## inverse trirutile Cr2WO6 (P42/mnm), (110) surface
r²SCAN+U results
γ_surf: 1.3 J/m²

## SrCa2WN4 (#61)
DD-RSH-CAM with spin-orbit coupling results
theoretical energy band gap: 4.4 eV

## zinc-blende ZnS (F-43m)
r²SCAN results
a-axis lattice thermal conductivity at 300 K (r2SCAN, phonon BTE): 36.18 W m-1 K-1
b-axis κ_l at T = 300 K obtained by solving the BTE with the r²SCAN functional: 36.18 W m-1 K-1
κ_L,c(300 K) from DFT (r2SCAN) + phonon BTE: 36.18 W m-1 K-1
phonon mean free path at 50% cumulative lattice thermal conductivity at 300 K (BTE, r2SCAN): 291.9 nm
direction-averaged phonon thermal conductivity of the isotopically pure crystal at 300 K from the Boltzmann transport equation with r2SCAN: 40.80 W m-1 K-1
fractional four-phonon contribution to the inverse lifetime of heat-carrying phonons at 300 K from Boltzmann transport theory at the r2SCAN level: 18.0 %
lab value: thermal conductivity 0.27 W/(cm K) (cubic, 300 K), thermal conductivity 27 W/(m K) (cubic, single crystal, undoped)

## LiTl(CN)4 (#215)
a calculation of effective masses (r²SCAN on HSE06's structure, without spin-orbit coupling) results
DOS effective mass of electrons m_de: 2.47 mₑ
hole DOS mass: 21.16 mₑ
mean hole effective mass m_h*: 5.74 mₑ
smallest vertical gap to the next band up among states near the conduction band edge: 0.33 eV
electron effective mass in the lightest direction: 3.09 mₑ
effective electron mass m_n* in the direction of largest mass: 3.09 mₑ

## Ho2NiSi (#38), spin-orbit: if heavy
r²SCAN results
logarithmic average phonon frequency ω_log in r2SCAN, including any spin-orbit correction: 12.0 meV
defect-free London length λ_L calculated with r2SCAN, including the spin-orbit correction if any: 92 nm
coherence length ξ of the defect-free superconductor from r2SCAN, with any correction for spin-orbit interaction: 2451 nm
λ_ep⟨(ħω)²⟩ in r²SCAN, including any correction for spin–orbit coupling: 106 meV²

## 2H-copper aluminum dioxide (#194)
r²SCAN+U+rVV10 results
incompressibility: 189 GPa
lab value: CuAlO2 (R-3m): bulk modulus 200 GPa (high-pressure X-ray diffraction)

## NaFe4Sb12 (Im-3), wavelength: 633, thickness: 10
r²SCAN, from the optical spectrum results
free-carrier plasma energy: 1.64 eV

## ScInTe3 (C2/m), (20-1) surface
r²SCAN results
VBM depth below vacuum: 5.3 eV

## ThMn6Ga2Sn4 (#191), (10-11) surface plane
r²SCAN results
γ_surf: 1.1 J/m²

## kesterite CZGeS
HSE06+D3 results
volume per atom: 18 Å3/atom

## Co9Si4B2 (#121)
r²SCAN results
crystallographic density D_x: 7.39 g cm⁻³
E_hull (compound itself excluded from the hull): -4 meV atom⁻¹
E_coh: 5.25 eV per atom
density of states at the Fermi energy: 0.28 per eV per atom

## VSeBr (#119)
r²SCAN results
maximum phonon frequency ω_max at the Gamma point (no NAC): 329 cm⁻¹
strongest IR peak intensity normalized to the sum of all IR intensities: 29 %
IR intensity of the strongest mode: 55 km/mol per formula unit
volume-normalized sum of all IR mode intensities: 2.67 km/mol per Å³
position of the strongest IR band: 216 cm⁻¹

## LiAgGeF6 (#163)
r²SCAN results
magnetic moment per atom: 0.0 μB per atom

## HfNiAg (#107)
r²SCAN results
Fermi velocity (RMS average): 5.54 10⁵ m/s
ω_p,a: 4.58 eV
plasma energy along the b direction: 4.58 eV
c-axis plasma frequency: 3.31 eV

## YScO2(O2) (#8)
r²SCAN results
incompressibility: 172 GPa

## Y3NbO7 (#20)
r²SCAN results
formation enthalpy: -3.6 eV per atom